MnCrTa2 [Fm-3m, No. 225] / RPA@PBEsol (remark: doubtful: it includes the strain energy of another functional's geometry) / E_f: -0.15 eV atom⁻¹
La4InGa3O12 [P-1] / hybrid DFT (HSE06) / calculated smallest valence-to-conduction band gap at the same k-point: 5.110 eV / modulus of rigidity (Hill average): 78.41 GPa / VRH-averaged elastic modulus E: 204.0 GPa / ν_VRH: 0.301 / longitudinal sound velocity v_l (polycrystalline): 6.190 km/s / polycrystalline transverse sound velocity: 3.305 km/s
PbAu [P63/mmc, No. 194], constrained to the AuSn lattice / r²SCAN-L / calculated band gap: 0.00 eV
W5MgSe8 [F-43m, No. 216] / DFT (LDA) / E_f: -0.04 eV atom⁻¹
Al2Ta5W [P-4m2, No. 115] / RPA@r²SCAN / E_f: -0.09 eV atom⁻¹
AlCuS2 [P-4m2, No. 115] / PET-OMat-S (machine-learned potential) / V/N: 18.7 Å³ per atom [experimental value: AlCuS2 (I-42d): volume 18.38 Å³/atom (diffraction)]
Ge3Si3N8 [R3, No. 146], ε_biax = +1.5% in the (0001) plane, all other strains zero / DFT (PBEsol) / static ε_r: 10.6
Ni3CoNb2 [Cmmm, No. 65] / PET-OMat-S (machine-learned potential) / V/N: 13.1 Å³ per atom
AlInPSb [Pmmm, No. 47], constrained to the InGaPSb lattice / hybrid DFT (HSE06) / density of electronic states g(E) within roughly 0.2 eV on either side of the Fermi level: 0.399 states/eV per atom
W7Ta [I4/mmm, No. 139] / DFT (PBEsol) / density of electronic states g(E) within roughly 0.2 eV on either side of the Fermi level: 0.382 states/eV per atom / modulus of rigidity (Hill average): 146.3 GPa / VRH-averaged elastic modulus E: 379.1 GPa / elastic modulus C11: 496.1 GPa / elastic modulus C12: 233.6 GPa / elastic modulus C13: 202.1 GPa
SnCd4Se4Te [R3m], +2.4% biaxial strain in the (0001) plane / DFT (r2SCAN) / a: 4.217 Å / c: 49.39 Å / D_calc: 6.625 g cm⁻³ / average distance from each atom to its closest neighbor: 2.908 Å / minimum distance from Se to its nearest neighbors: 2.857 Å / maximum first-shell bond length around selenium: 2.989 Å
wurtzite ZnO [P63mc], +2.4% biaxial strain in the (10-10) plane, other dimensions held / hybrid DFT (HSE06) / calculated smallest valence-to-conduction band gap at the same k-point: 2.319 eV / directionally averaged hole effective mass (harmonic mean): 0.746 m_0 / strain energy per atom: 12.45 meV atom⁻¹ / average in-plane normal stress (+ tensile, − compressive): 6.964 GPa [experimental value: unstrained ZnO (P63mc): band gap 3.4 eV (298 K); unstrained ZnO (wurtzite, P63mc): hole mass 0.59 m_e]
Ca4SbS2Cl [I4/mmm, No. 139], constrained to the Ca4AsS2Cl lattice / DFT (r2SCAN) / elastic modulus C33: 119.1 GPa / elastic modulus C44: 25.48 GPa / ν_VRH: 0.250 / longitudinal sound velocity v_l (polycrystalline): 5.828 km/s / polycrystalline transverse sound velocity: 3.364 km/s / θ_D from the mean sound velocity: 383.1 K
MnCu2GeS4 [I-42m, No. 121] / hybrid DFT (HSE06) / calculated band gap: 1.66 eV [experimental value: MnCu2GeS4 (Pmn21): optical gap 2.21 eV (from a fit that takes the gap as direct, at an unstated temperature, by diffuse reflectance, on a powder)]
Ba2SbVN4 [P4mm, No. 99] / PET-MAD-S 1.6 (machine-learned potential) / compression modulus: 104 GPa
Ga3InN4 [R3m, No. 160] / DD-RSH-CAM / calculated smallest valence-to-conduction band gap at the same k-point: 1.801 eV [experimental value: In0.25Ga0.75N (alloy, wurtzite, P63mc): band gap 2.71 eV (film, spectroscopic ellipsometry)]